Task: estimate the DFT (LDA) result for boron nitride (BN) (P-6m2, no. 187).
Answer: calculated direct gap E_g,dir 4.305 eV
In experiments on BN (hexagonal (h-BN), P63/mmc), the smallest direct gap is 6.4 eV (film, 300 K, photocurrent spectroscopy).

Q: What does HSE06@PBE give for the (100) surface of HfO2 (Pca21) (10.4 Å film)?
A: The EA is 2.5 eV.
As measured, HfO2 (phase not stated) has an electron affinity of 2.5 eV.

Q: What does PET-OMat-S (machine-learned potential) give for SnGe (P63/mmc)?
A: The V/N is 25 A^3/atom.

Task: estimate the r2SCAN+D3(BJ) result for the (11-20) surface plane of magnesium germanium nitride (MgGeN₂) (P3m1, no. 156) (9.7 Å film).
Answer: EA 3.7 eV

Task: estimate the DFT-HSE06 result for WMoSe₂Te₂ (P3m1, no. 156).
Answer: calculated largest gap near E_F 0.972 eV and calculated electronic gap between occupied and empty levels 0.972 eV

Task: estimate the DFT-PBE result for In₂GaAsP₂ (Cc, no. 9) (remark: doubtful: it includes the strain energy of another functional's geometry).
Answer: formation energy from the elements -0.3 eV/atom

Task: estimate the LAK result for a neutral N vacancy (site 1 of 8) in GeSi₅N₈ (Pm, no. 6) (28-atom cell).
Answer: cell spin magnetic moment 1 μ_B and maximum atom-resolved spin moment 0.245 μ_B

Task: estimate the DFT-PBEsol result for Sc₅Al₂N₇ (C2/m, no. 12).
Answer: formation energy from the elements -1.8 eV/atom

Task: estimate the DFT-PBE result for Ga substituting for Li in LiPt6Pd (P4/mmm) (1 in 4).
Answer: DOS within ~0.4 eV of E_F 1.058 states/eV per atom

Q: What does DFT-PBE give for As substituting for Ge (site 4 of 5) in Ge5Si3 (P3m1) (1 in 45)?
A: The lattice parameter a is 3.983 Å, the c lattice constant is 13.06 Å, the average distance from the dopant site to its 4 nearest neighbors is 2.502 Å and the ΔV/V (per-atom volumes) is 0.325 %.

Task: estimate the BLYP result for a neutral F interstitial in aluminium fluoride (AlF₃) (Pm-3m, no. 221) (32-atom cell, F-rich) (remark: doubtful: it includes the strain energy of another functional's geometry).
Answer: ΔE_f 1.5 eV

Task: estimate the PBE+D3 result for an Al dopant on a Sn site in SnGeSe₄ (I-4, no. 82) (12.5% Al) (remark: doubtful).
Answer: cell spin magnetic moment 0.000 μ_B and maximum atom-resolved spin moment 0.000 μ_B